Calculated properties

When rhombohedral Cd2Zn5Te7 (#160) is calculated with HSE06, the calculated electronic band gap is 1.79 eV.
When monoclinic KCaPO4 (#14) is calculated with r2SCAN, the cell volume per atom is 16.8 Å3/atom.
When monoclinic Ru4NiAl5 (#12) ([010] axis strained uniaxially by +3%) is calculated with HSE06, the calculated electronic band gap is 0.00 eV.
When Rb2ZnSnTe4 (I-42m) (-1.5% uniaxial strain along [001], other dimensions held) is calculated with sX-LDA, the calculated electronic band gap is 1.25 eV.
We ran HSE06 on trigonal RePtSe2Te2 (#164) and found that its total magnetic moment per atom is 0.31 μB/atom.
When cubic Rh7Cd (#225) is calculated with PET-OMat-S (machine-learned potential), the G_H is 110.1 GPa, the modulus of elasticity (Hill average) is 281.0 GPa, the single-crystal elastic constant C11 is 308.2 GPa, the single-crystal elastic constant C12 is 159.8 GPa, the single-crystal elastic constant C44 is 143.4 GPa and the Poisson's ratio (Voigt–Reuss–Hill average) is 0.276.
When hexagonal CsPbSiO3F (#187) is calculated with evGW0@r²SCAN, the calculated electronic band gap is 5.10 eV.
When MnFe2Ga (P4/mmm) is calculated with HISS, the density of states within about 0.2 eV of the Fermi energy is 0.277 states/eV per atom, the spin polarization P close to the Fermi level is -6.18 % and the highest spin magnetic moment among all atomic sites is 4.082 Bohr magnetons.
When tetragonal MgCo4Ga3 (#123) is calculated with r2SCAN, the calculated electronic band gap is 0.00 eV.
We ran HSE06 on NiAs-type AlP (P63/mmc) (-2.25% biaxial strain in the (11-20) plane) and found that its calculated electronic band gap is 0.00 eV. Experiment gives unstrained AlP (F-43m) a band gap of 2.45 eV (300 K).
When tetragonal LaCoGe (#129) is calculated with PBEsol, the D_calc is 7.559 g/cc, the mean NN distance is 2.596 angstrom, the cell parameter a is 4.123 angstrom, the c is 6.989 angstrom and the mean bond length between the Ge site and its 4 nearest neighbours is 2.398 angstrom. In experiments on it, a = 4.194, c = 7.028 Å (diffraction).
We ran r2SCAN on monoclinic Ga2AlP3 (#8) (under an applied pressure of 4 GPa) and found that its cell parameter a is 14.13 angstrom, its b-axis lattice constant is 3.796 angstrom, its c is 9.075 angstrom, its D_calc is 3.679 g/cc, its mean NN distance is 2.328 angstrom and its shortest P–X distance (X in the first shell) is 2.325 angstrom.